[DFT-PBE] B3 TiC (remark: without LO-TO splitting): ω_max(Γ) = 547 cm⁻¹
[DFT-PBEsol] tetragonal Bi1 Br2 F2 Na1 [#99], -1% (001) biaxial strain (remark: without LO-TO splitting): ω_max(Γ) = 298 cm⁻¹
[SevenNet-0 (machine-learned potential)] trigonal Au3 Cu3 In2 Sn1 [#156] (remark: doubtful: it relaxed to a cell whose proportions differ from the given one's by over 8%; without LO-TO splitting): ω_max(Γ) = 193 cm⁻¹
[DFT-PBEsol] TiSiN2O [Cc] (remark: without LO-TO splitting): ω_max(Γ) = 947 cm⁻¹
[DFT-PBEsol] CsCl-type RuSi [#221] (remark: without LO-TO splitting): ω_max(Γ) = 238 cm⁻¹
[DFT-PBE] tetragonal ordered Cd0.5Hg0.5S [#115] (remark: without LO-TO splitting): ω_max(Γ) = 263 cm⁻¹
[PET-OMAD-S (machine-learned potential)] rhombohedral Cs1 F6 Sb1 [#148] (remark: without LO-TO splitting): ω_max(Γ) = 610 cm⁻¹
[DFT-r2SCAN] HfCrFe2 [P4/mmm], -3.6% uniaxial strain along [001] (remark: without LO-TO splitting): ω_max(Γ) = 303 cm⁻¹
[DFT-r2SCAN] zinc-blende CdTe, ε_[001] = +1%, uniaxial (remark: without LO-TO splitting): ω_max(Γ) = 137 cm⁻¹ [experiment: unstrained CdTe (F-43m): highest zone-centre phonon = 141 cm⁻¹ (Raman scattering)]
[PET-OMat-S (machine-learned potential)] zinc-blende AlP [#216], -3% biaxial strain in (110), no Poisson relaxation (remark: without LO-TO splitting): ω_max(Γ) = 460 cm⁻¹ [experiment: unstrained AlP (F-43m): zone-centre TO phonon = 13.2 THz]
[DFT-PBEsol] monoclinic H2 K1 O3 P1 S1 [#8], +1% (010) biaxial strain (remark: without LO-TO splitting): ω_max(Γ) = 2274 cm⁻¹
[PBE+D3(BJ)] trigonal Ga1 S3 Sc1 [#156], P = 1 GPa (remark: without LO-TO splitting): ω_max(Γ) = 426 cm⁻¹
[PBEsol+D3] w-AlN, ε_[0001] = -0.8%, uniaxial (remark: without LO-TO splitting): ω_max(Γ) = 736 cm⁻¹ [experiment: AlN (F-43m): highest zone-centre phonon = 646 cm⁻¹ (film, infrared spectroscopic ellipsometry)]
[PBE+D3(BJ)] tetragonal Bi1 F1 S2 Sr1 [#129] (remark: without LO-TO splitting): ω_max(Γ) = 372 cm⁻¹
[DFT-PBEsol] monoclinic ordered Mg0.25Zn0.75O [#8], -1.2% (100) biaxial strain (remark: without LO-TO splitting): ω_max(Γ) = 553 cm⁻¹
[DFT (LDA)] rhombohedral C1 Ge5 Sn2 [#160] (remark: without LO-TO splitting): ω_max(Γ) = 605 cm⁻¹
[DFT (LDA)] cubic perovskite KNbO3, ε_[111] = +2.4%, uniaxial (remark: without LO-TO splitting): ω_max(Γ) = 534 cm⁻¹ [experiment: unstrained KNbO3 (cubic, Pm-3m): highest zone-centre phonon = 826 cm⁻¹ (710 K, LO3 mode, IR reflectance)]
[EAM (force field)] B2 NiAl [Pm-3m], -1.5% biaxial strain in the (001) plane (remark: without LO-TO splitting): ω_max(Γ) = 332 cm⁻¹
[SevenNet-l3i5 (machine-learned potential)] 4H-ZnSe [#186] (remark: without LO-TO splitting): ω_max(Γ) = 214 cm⁻¹ [experiment: ZnSe (zinc blende, F-43m): highest zone-centre phonon = 205 cm⁻¹ (powder, 300 K, Raman scattering)]
[DFT-PBE] tetragonal Hf1 O4 Pb2 [#139], P = 4 GPa (remark: without LO-TO splitting): ω_max(Γ) = 584 cm⁻¹
[PET-MAD-S 1.6 (machine-learned potential)] monoclinic As1 Nb2 P3 Ta2 [#5] (remark: without LO-TO splitting): ω_max(Γ) = 376 cm⁻¹
[MACE-MPA-0 (machine-learned potential)] Sb2CuSn [Fm-3m] (remark: without LO-TO splitting): ω_max(Γ) = 93 cm⁻¹
[SevenNet-0 (machine-learned potential)] SnSiC2 [P-4m2] (remark: without LO-TO splitting): ω_max(Γ) = 744 cm⁻¹
[MACE-MPA-0 (machine-learned potential)] orthorhombic Al2 La3 O9 Sc1 [#65] (remark: without LO-TO splitting): ω_max(Γ) = 739 cm⁻¹
[DFT-PBEsol] rhombohedral ordered Sc0.5In0.5N [#166] (remark: without LO-TO splitting): ω_max(Γ) = 573 cm⁻¹
[DFT-PBEsol] tetragonal O3 Pb1 Sn1 [#99] (remark: without LO-TO splitting): ω_max(Γ) = 646 cm⁻¹
[DFT-PBEsol] KLaHf2O6 [Amm2] (remark: without LO-TO splitting): ω_max(Γ) = 770 cm⁻¹
[PET-OMat-S+D3(BJ) (machine-learned potential)] cubic ordered AlSb0.75P0.25 [#215], -2% (001) biaxial strain (remark: without LO-TO splitting): ω_max(Γ) = 385 cm⁻¹
[DFT-PBEsol] rutile VO2 [#136] (remark: without LO-TO splitting): ω_max(Γ) = 698 cm⁻¹ [experiment: VO2 (low-temperature phase, P21/c): highest zone-centre phonon = 710 cm⁻¹ (infrared-active, E perpendicular to a_m, infrared spectroscopy)]
[DFT (LDA)] rock-salt YbSe [Fm-3m] (remark: without LO-TO splitting): ω_max(Γ) = 167 cm⁻¹
[DFT-PBE] cubic SrTiO3 [#221], +2% biaxial strain in (001), no Poisson relaxation (remark: without LO-TO splitting): ω_max(Γ) = 487 cm⁻¹ [experiment: unstrained SrTiO3 (cubic perovskite, Pm-3m): highest zone-centre phonon = 546.1 cm⁻¹ (single crystal, 300 K, FTIR reflectivity)]
[DFT (LDA)] 1T-TiSe2 [P-3m1] (remark: without LO-TO splitting): ω_max(Γ) = 307 cm⁻¹